Computed values

Q: What does r2SCAN meta-GGA give for K3NaAu2As2 (Pm)?
A: The average volume per atom is 27.9 Å³/atom.

Task: estimate the TASK result for SiBr4 (I-43m, cubic) (under an applied pressure of 2 GPa).
Answer: directionally averaged hole effective mass (harmonic mean) 1.263 mₑ

In the lab, C18H12F4 (P-1) shows a volume of 10.41 Å³/atom (183 K, diffraction).
Task: estimate the rVV10 result for C18H12F4 (P-1, triclinic) (remark: doubtful: the cell isn't fully relaxed).
Answer: average volume per atom 9.9 Å³/atom

Q: What does PET-MAD-S 1.6 (machine-learned potential) give for Y6N5F (C2/m, monoclinic) (under biaxial strain of -2% in the (001) plane)?
A: The elastic strain energy is 11.50 meV per atom and the average in-plane normal stress (+ tensile, − compressive) is -6.508 GPa.

Q: What does r2SCAN meta-GGA give for inverse Heusler Mn2CoGe (F-43m) (-0.75% biaxial strain in the (001) plane) (remark: doubtful: the run may have ended in a false, metastable or unconverged electronic or spin state)?
A: The average volume per atom is 13.2 Å³/atom.

Q: What does r2SCAN+D3(BJ)-ATM give for C5H6N2O4 (P-1) (+3% biaxial strain in the (010) plane)?
A: The calculated band-gap energy is 3.57 eV.

Task: estimate the rMS-RPBEl result for La2S2Se (R-3m, rhombohedral) (remark: doubtful).
Answer: conduction-band effective mass 1.46 mₑ

Task: estimate the GGA-PBEsol result for Lu2TaN3O (Immm).
Answer: E_f -1.69 eV per atom

Q: What does r2SCAN meta-GGA give for FeCo6Ga3 (P21/m) (+3% uniaxial strain along [100], other dimensions held)?
A: The DOS within ~0.4 eV of EF is 0.503 states/eV per atom, the spin polarisation near the Fermi level is -32.13 %, the maximum local spin moment is 3.078 Bohr magnetons, the elastic strain energy is 9.604 meV per atom and the uniaxial stress (+ tensile, − compressive) is 8.330 GPa.

Q: What does HSE06 hybrid DFT give for CuNiCo4 (P-6, hexagonal) (remark: doubtful: it includes the strain energy of another functional's geometry)?
A: The E_f is 0.07 eV per atom.

Task: estimate the PET-OMat-S (machine-learned potential) result for TaRuCo2 (I4/mmm) (-1.6% biaxial strain in the (001) plane).
Answer: average volume per atom 12.8 Å³/atom

Q: What does HSE06 hybrid DFT give for InPd6Gd2 (P-3m1, trigonal) (ε = +1.5% along [0001], all other strain components zero)?
A: The calculated band-gap energy is 0.00 eV.